First-principles data

With HSE06, we obtain for Zn2Hg2MgSe5 (I-4m2) a lattice constant a of 4.192 Å, a lattice constant c of 29.81 Å, a density of 6.030 g/cm³ and a mean distance to the nearest neighbour of 2.547 Å.
In the lab, BeO (wurtzite, P63mc) at ambient pressure shows a density of 3.01 g/cm³ (X-ray density). With r²SCAN, we obtain for zinc-blende beryllia (pressure: 4 GPa) a lattice constant a of 3.779 Å, a density of 3.078 g/cm³, a mean distance to the nearest neighbour of 1.636 Å, a shortest distance from Be to its first shell of neighbours of 1.636 Å, a longest distance from Be to its first shell of neighbours of 1.636 Å and a change in volume of -1.736 %.
Experimentally, unstrained In3Pd2 (P-3m1) has a = 4.537, c = 5.508 Å. Calculations on In3Pd2 (P-3m1) (biaxial ε_∥ = -0.8%, (0001) plane) with r²SCAN (remark: doubtful: the k-mesh, or the interpolation on it, may be too coarse) yield a lattice constant a of 4.512 Å, a lattice constant c of 5.612 Å, a shortest distance from In to its first shell of neighbours of 2.740 Å and a strain normal to the (0001) plane of 0.675 %.
Calculations on LaPd4Zn (Cmmm) with r²SCAN yield a lattice constant a of 5.552 Å, a lattice constant b of 8.746 Å, a lattice constant c of 4.466 Å, a density of 9.646 g/cm³, a mean distance to the nearest neighbour of 2.669 Å and a shortest distance from Zn to its first shell of neighbours of 2.590 Å.
Calculations on CoTa4Si (I422) (+1.6% [110] uniaxial strain) with r²SCAN yield a lattice constant a of 6.192 Å, a lattice constant c of 4.950 Å, a density of 14.19 g/cm³, a mean distance to the nearest neighbour of 2.581 Å, a shortest distance from Co to its first shell of neighbours of 2.475 Å and a longest distance from Co to its first shell of neighbours of 2.649 Å.
With PBEsol, we obtain for BiCu2In (Pm) (pressure: 8 GPa) a lattice constant a of 3.707 Å, a lattice constant b of 3.898 Å, a lattice constant c of 5.150 Å, a density of 10.79 g/cm³, a mean distance to the nearest neighbour of 2.563 Å and a mean distance from the Cu site to its 9 nearest neighbours of 2.694 Å.
With r²SCAN, we obtain for strontium metavanadate (C2/m) (pressure: 4 GPa) a lattice constant a of 9.057 Å, a lattice constant b of 3.609 Å, a lattice constant c of 7.268 Å, a density of 4.234 g/cm³, a mean distance to the nearest neighbour of 1.796 Å and a shortest distance from O to its first shell of neighbours of 1.662 Å.
With PBEsol, we obtain for Si7C (Amm2) (biaxial ε_∥ = -3%, (010) plane) a lattice constant a of 3.520 Å, a lattice constant b of 7.523 Å, a lattice constant c of 10.04 Å, a density of 2.606 g/cm³, a mean distance to the nearest neighbour of 2.119 Å and a shortest distance from Si to its first shell of neighbours of 1.972 Å.
With r²SCAN, we obtain for ordered In0.8Al0.2As (Imm2) a lattice constant a of 4.255 Å, a lattice constant b of 21.29 Å, a lattice constant c of 6.014 Å, a density of 5.248 g/cm³ and a mean distance to the nearest neighbour of 2.568 Å.
Measurements on Ge (P63/mmc) find a = 3.986, c = 6.577 Å (nanostructure, synchrotron X-ray diffraction). Measurements on unstrained Ge (fcc, Fd-3m) find a density of 5.32 g/cm³ (293 K). Calculations on hexagonal-diamond Ge (P63/mmc) (+2% uniaxial strain along [1-100]) with r²SCAN yield a lattice constant a of 4.051 Å, a lattice constant c of 6.587 Å, a density of 5.215 g/cm³, a mean distance to the nearest neighbour of 2.461 Å, a shortest distance from Ge to its first shell of neighbours of 2.461 Å and a longest distance from Ge to its first shell of neighbours of 2.477 Å.
With r²SCAN, we obtain for YMgTeSe (Cm) a lattice constant a of 6.989 Å, a lattice constant b of 4.035 Å, a lattice constant c of 7.477 Å, a density of 5.301 g/cm³, a mean distance to the nearest neighbour of 2.855 Å and a mean distance from Mg to its 6 nearest neighbours of 2.858 Å.
Calculations on Hg5SSeTe3 (R3m) with r²SCAN yield a lattice constant a of 4.507 Å, a lattice constant c of 55.19 Å, a density of 7.680 g/cm³ and a mean distance to the nearest neighbour of 2.710 Å.